Calculated properties

With mTASK, we obtain for Hf2Sn (P63/mmc) a calculated electronic band gap of 0.00 eV. Calculations on tetragonal scheelite BiVO4 (-3% uniaxial strain along [001]) with r2SCAN yield a m_e* of 1.14 m₀. Calculations on Pt2Mo-type VNi2 (+4.5% shear strain between [010] and [100]) with r²SCAN+rVV10 yield an average DOS within approximately ±0.2 eV of the Fermi level of 0.807 states/eV per atom, an average v_F of 3.666 10⁵ m/s, a total energy per atom referenced to zero strain of 10.36 meV/atom and a shear stress of 6.686 GPa. Calculations on monoclinic C28H20N2O2S2 (P21/c) (at 1 GPa) with DD-r²SCANH yield a calculated E_g^dir of 2.675 eV. With HSE06, we obtain for wurtz-stannite MgCu2SiS4 (+0.5% biaxial strain in the (001) plane) a calculated electronic band gap of 3.07 eV. In experiments on unstrained MgCu2SiS4 (orthorhombic, Pmn21), the band gap is 3.2 eV. With HSE06, we obtain for cubic Pd3Sn (Fm-3m) (on the lattice of Cu3Sn) a calculated electronic band gap of 0.00 eV. Calculations on HfO2 (Pmn21) (+1.12% shear strain between [100] and [010]) with PET-OMAD-S+D3(BJ) (machine-learned potential) yield a total energy per atom referenced to zero strain of 0.425 meV/atom and a shear stress of 1.124 GPa. With PBEsol, we obtain for monoclinic La2Ta2C3 (C2/m) an average DOS within approximately ±0.2 eV of the Fermi level of 0.688 states/eV per atom. With rev-vdW-DF2, we obtain for orthorhombic RuNiCu (Imm2) (at 7.5 GPa) an average DOS within approximately ±0.2 eV of the Fermi level of 1.479 states/eV per atom and an average v_F of 2.080 10⁵ m/s. Calculations on CrGaF6 (P-3) with MN15 yield a max. atomic spin moment m_s of 2.905 Bohr magnetons. With TPSSh, we obtain for monoclinic CuNCO (P21/m) (-0.75% biaxial strain in the (001) plane) a calculated electronic band gap of 3.94 eV. With LDA, we obtain for FePd2Ni5 (I4/mmm) (at 1.5 GPa) an average DOS within approximately ±0.2 eV of the Fermi level of 0.923 states/eV per atom, a spin polarization around the Fermi energy of -53.79 % and a max. atomic spin moment m_s of 2.717 Bohr magnetons. Calculations on trigonal SrCaAu2Si2 (P-3m1) with PET-OMat-S (machine-learned potential) yield a c44 of 26.72 GPa, a Poisson's ratio from the Hill-averaged bulk and shear moduli of 0.293, a longitudinal sound velocity v_l (polycrystalline) of 3.847 km s⁻¹, a polycrystalline transverse sound velocity of 2.081 km s⁻¹ and a Θ_D (elastic) of 241.1 K. Calculations on LaIrRhPt3 (Imma) with SevenNet-l3i5 (machine-learned potential) yield a wavenumber of the lowest-lying optical phonon at the Brillouin zone centre (negative if imaginary) of 36.58 cm-1. Calculations on USbTe (P4/nmm) with PBEsol yield a formation enthalpy of -0.46 eV atom⁻¹. Calculations on CsCl-type RhIn with PBEsol yield a volume per atom of 16.2 Å^3/atom. Experimentally, it has a volume of 16.32 Å³/atom (diffraction).